Calculated properties

Ga₁₀Ti₄₀PN₂₀ (space group Amm2, orthorhombic), non-spin-polarized | r2SCAN meta-GGA | formation enthalpy: -1.28 eV/atom
InBiO₄ (space group P2/c, monoclinic) | HSE06+D3 | calculated VBM–CBM gap: 1.44 eV
InNb3O9 (space group P21) | r2SCAN+rVV10 | calculated VBM–CBM gap: 3.24 eV
sodium gadolinium sulfide (space group R-3m, rhombohedral) | r2SCAN+rVV10 | calculated VBM–CBM gap: 2.65 eV [measured: NaGdS2 (R-3m): band gap 3.76 eV (doped, band edge in photoluminescence excitation)]
La₃O₃Se (space group C2/m, monoclinic) | r2SCAN meta-GGA | bulk modulus K: 53 GPa
Ti₃TlN₂ (0001) (space group P6₃/mmc, hexagonal) | r2SCAN meta-GGA | molecular H₂O adsorption energy (DFT, r2SCAN): -0.62 eV
HgCu₂GeTe₂Se₂ (11-1) (space group C2, monoclinic) | r2SCAN+rVV10 | surface formation energy: 0.51 J/m2
GaLa₃Se₆ (space group Cmc2₁, orthorhombic) | HSEsol | calculated minimum direct energy gap: 2.45 eV | mass density: 5.56 g cm⁻³ | E_hull (compound itself excluded from the hull): 14 meV atom⁻¹
Fe₂Hf₃Si₃ (space group Cmcm, orthorhombic) | r2SCAN meta-GGA | shear modulus of elasticity: 101 GPa | tensile modulus: 250 GPa
indium oxide (space group C2/m, monoclinic), non-spin-polarized | r2SCAN meta-GGA | formation enthalpy: -1.76 eV/atom [measured: In2O3 (Ia-3): formation enthalpy -930.9 kJ/mol, or -1.93 eV/atom (298 K)]
GaGeO₃ (space group P-31m, trigonal) | a calculation of effective masses (r2SCAN on HSE06's structure, without spin-orbit coupling) | abs(Ec↑ − Ec↓): 0.00 eV | interband spacing to the next-higher band at the electron band edge: 3.31 eV | minimum energy spacing between the highest and second-highest valence bands near the band edge: 0.88 eV | effective hole mass mh* along the direction of smallest mass: 0.47 m₀ | highest hole effective mass in any crystal direction: 2.00 m₀ | splitting between the spin-up and spin-down valence band maxima: 0.00 eV
MnCo3Ge2 (space group P-3m1) | r2SCAN meta-GGA | root-mean-square band velocity at EF: 5.53 10⁵ m/s | plasma frequency along the a axis: 4.74 eV | b-axis plasma frequency: 4.74 eV | plasma frequency along the c axis: 3.98 eV